Computed values

Within GGA-PBEsol, ZrTi2VSi4 (space group No. 47) is found to have an E_form of -0.53 eV atom⁻¹. Within GGA-PBE, NaMgAs (space group P4/nmm) (+1.5% uniaxial strain along [001]) is found to have a ΔE vs. the undeformed cell of 0.757 meV per atom and a σ_uniaxial (tensile > 0) of 0.794 GPa. CaCu5-type YCo5 ([0001] axis strained uniaxially by -2.25%) was studied in r²SCAN, where its net magnetic moment μ equals 1.29 μB per atom. Experiment gives unstrained YCo5 (P6/mmm) a saturation moment per atom of 1.367 μB. Within HSE, NaBaTiBiO6 (space group F-43m) is found to have a calculated lowest direct band-gap energy E_dir of 1.976 eV. wurtzite aluminum monophosphide (space group No. 186) ([1-100] axis strained uniaxially by +1%) was studied in PBE0, where its calculated lowest direct band-gap energy E_dir equals 3.860 eV. When unstrained AlP (phase not stated) is measured, the smallest direct gap is 3.62 eV (77 K). Within GGA-PBE, W3MoTe8 (space group No. 187) ([11-20] axis strained uniaxially by +2.4%) (remark: doubtful) is found to have a harmonic mean of the directional hole effective masses of 1.099 mₑ. BiSmCuO4 (space group I4mm) (+0.8% uniaxial strain along [100]) was studied in GGA-PBE, where its calculated bandgap equals 0.00 eV. Within DFT-LDA, MoCo2Al (space group Fm-3m) (-1.5% uniaxial strain along [001]) is found to have an average DOS within approximately ±0.2 eV of the Fermi level of 1.170 states/eV per atom, an average Fermi velocity of 2.044 10⁵ m/s, a spin polarization near E_F of -35.31 %, a maximum local spin moment of 0.730 Bohr magnetons, a ΔE vs. the undeformed cell of -0.054 meV per atom and a σ_uniaxial (tensile > 0) of -0.152 GPa.